Computed values

crystal & symmetry & system & measured & theory & V/N [Å3/atom] \\
\hline
orthorhombic FeCo5 & Cmmm & - & - & DFT (PBEsol) & 10.6 \\
cubic BiPdSe & P213 & - & - & MACE-MPA-0 (machine-learned potential) & 23.2 \\
orthorhombic RuNiIr6 & Cmmm & -1.2% biaxial strain in the (001) plane & - & r2SCAN meta-GGA & 13.6 \\
tetragonal HgCdBe2Se4 & I-42m & - & - & HSE06 hybrid DFT & 22.5 \\
Ga4Al3P4As3 & Imm2 & - & - & r²SCAN+SOC & 21.4 \\
trigonal HgCd5S3Se3 & P3m1 & - & - & Stillinger-Weber (force field) & 26.3 \\
trigonal Al2TaTi3N2 & P-3m1 & -1.5% uniaxial strain along [11-20] & - & r2SCAN meta-GGA & 13.1 \\
monoclinic CdBe2Se3 & Cc & - & - & DFT (PBEsol) & 20.1 \\
Ga & Im-3m & - & Ga (Cmcm): volume 18.63 Å³/atom (220 K, diffraction) & r²SCAN-L & 18.7 \\
Sc4PtPd2Zn & R-3m & - & - & MACE-MPA-0 (machine-learned potential) & 18.2 \\
Sb3Te4 & R-3m & - & - & r²SCAN+D3(BJ) & 31.9 \\
trigonal Sc3As2Se & P-3m1 & - & - & r2SCAN meta-GGA & 20.6 \\